Computed values

Formula & Symmetry & System & Theory & Result & expt. \\
\hline
3C-silicon carbide & - & - & GFN1-xTB (tight binding) & G$_{VRH}$ 137.3 GPa; E$_{VRH}$ 336.7 GPa; stiffness matrix element C11 330.1 GPa; stiffness matrix element C12 141.9 GPa; stiffness matrix element C44 176.9 GPa; isotropic Poisson ratio (VRH) 0.226 & shear modulus 168.3 GPa (β, cubic), Young's modulus 440 GPa (polycrystal, CVD, over 99.99% dense), C11 390 GPa (cubic), C12 142 GPa (β, single crystal, 298 K), C44 236 GPa, Poisson's ratio 0.17 (3C, 298 K, isotropic aggregate average from single-crystal elastic constants) \\
rubidium indium scandium selenide Rb$_{2}$InScSe$_{4}$ & I-42m & - & PET-OMat-S (machine-learned potential) & G$_{VRH}$ 9.37 GPa; E$_{VRH}$ 24.15 GPa; stiffness matrix element C11 32.60 GPa; stiffness matrix element C12 9.51 GPa; stiffness matrix element C13 7.72 GPa; stiffness matrix element C33 62.35 GPa & - \\
BaSrGe2O6 & P4/mmm & - & rigid-ion Morse (force field) & G$_{VRH}$ 101.0 GPa; E$_{VRH}$ 258.1 GPa; stiffness matrix element C11 264.9 GPa; stiffness matrix element C12 162.4 GPa; stiffness matrix element C13 158.0 GPa; stiffness matrix element C33 258.7 GPa & - \\
cubic SZO & - & - & MACE-MPA-0+D3(BJ) (machine-learned potential) & G$_{VRH}$ 90.65 GPa; E$_{VRH}$ 229.2 GPa; stiffness matrix element C11 331.7 GPa; stiffness matrix element C12 76.92 GPa; stiffness matrix element C44 71.99 GPa; isotropic Poisson ratio (VRH) 0.264 & SrZrO3 (Pnma): Poisson's ratio 0.25; SrZrO3 (perovskite, Pnma): Young's modulus 170 GPa \\
AlSb & F-43m & on the lattice of GaSb & PET-MAD-S 1.6+D3(BJ) (machine-learned potential) & G$_{VRH}$ 26.05 GPa; E$_{VRH}$ 67.82 GPa; stiffness matrix element C11 79.22 GPa; stiffness matrix element C12 45.98 GPa; stiffness matrix element C44 35.20 GPa; isotropic Poisson ratio (VRH) 0.302 & unstrained AlSb (F-43m): shear modulus 32.5 GPa (isotropic average), Young's modulus 83 GPa (polycrystal, 298 K), C12 44.27 GPa (single crystal, 300 K), C44 41.6 GPa (300 K); unstrained AlSb (sphalerite, F-43m): C11 89.39 GPa (300 K, ultrasonic wave propagation); unstrained AlSb (zincblende, F-43m): Poisson's ratio 0.33 \\
cubic potassium bismuthide & - & - & SevenNet-l3i5 (machine-learned potential) & G$_{VRH}$ 4.55 GPa; E$_{VRH}$ 12.15 GPa; stiffness matrix element C11 13.35 GPa; stiffness matrix element C12 11.69 GPa; stiffness matrix element C44 11.50 GPa; isotropic Poisson ratio (VRH) 0.335 & - \\
In2AlSb3 & P3m1 & - & PBEsol & G$_{VRH}$ 23.08 GPa; E$_{VRH}$ 59.27 GPa; stiffness matrix element C11 80.91 GPa; stiffness matrix element C12 30.86 GPa; stiffness matrix element C13 25.54 GPa; stiffness matrix element C33 86.02 GPa & - \\
LaIr$_{3}$Pb$_{2}$ intermetallic & P6/mmm & - & PET-MAD-S 1.6 (machine-learned potential) & G$_{VRH}$ 64.37 GPa; E$_{VRH}$ 168.1 GPa; stiffness matrix element C11 222.0 GPa; stiffness matrix element C12 72.63 GPa; stiffness matrix element C13 106.3 GPa; stiffness matrix element C33 314.4 GPa & - \\
Au$_{2}$HgInSn intermetallic & P-6m2 & - & MACE-MPA-0 (machine-learned potential) & G$_{VRH}$ 8.55 GPa; E$_{VRH}$ 24.38 GPa; stiffness matrix element C11 60.00 GPa; stiffness matrix element C12 48.81 GPa; stiffness matrix element C13 49.14 GPa; stiffness matrix element C33 84.67 GPa & - \\
LaB6 & Pm-3m & - & PET-MAD-S 1.6 (machine-learned potential) & G$_{VRH}$ 90.93 GPa; E$_{VRH}$ 220.0 GPa; stiffness matrix element C11 296.9 GPa; stiffness matrix element C12 40.94 GPa; stiffness matrix element C44 72.13 GPa; isotropic Poisson ratio (VRH) 0.210 & Young's modulus 479 GPa (CaB6 type), C11 453.3 GPa (single crystal, 300 K, sound velocity), C12 18.2 GPa (single crystal, 300 K, sound velocity), C44 90.1 GPa (single crystal, 300 K, sound velocity), Poisson's ratio 0.2 \\
Ti$_{2}$VWMn$_{4}$ intermetallic & R-3m & - & PET-OMat-S (machine-learned potential) & G$_{VRH}$ 94.38 GPa; E$_{VRH}$ 246.0 GPa; stiffness matrix element C11 326.6 GPa; stiffness matrix element C12 138.2 GPa; stiffness matrix element C13 159.3 GPa; stiffness matrix element C33 307.3 GPa & - \\
Cd6 S2 Se3 Te1 & P3m1 & - & PET-OMAD-S+D3(BJ) (machine-learned potential) & G$_{VRH}$ 13.89 GPa; E$_{VRH}$ 38.49 GPa; stiffness matrix element C11 74.98 GPa; stiffness matrix element C12 49.50 GPa; stiffness matrix element C13 42.32 GPa; stiffness matrix element C33 86.13 GPa & - \\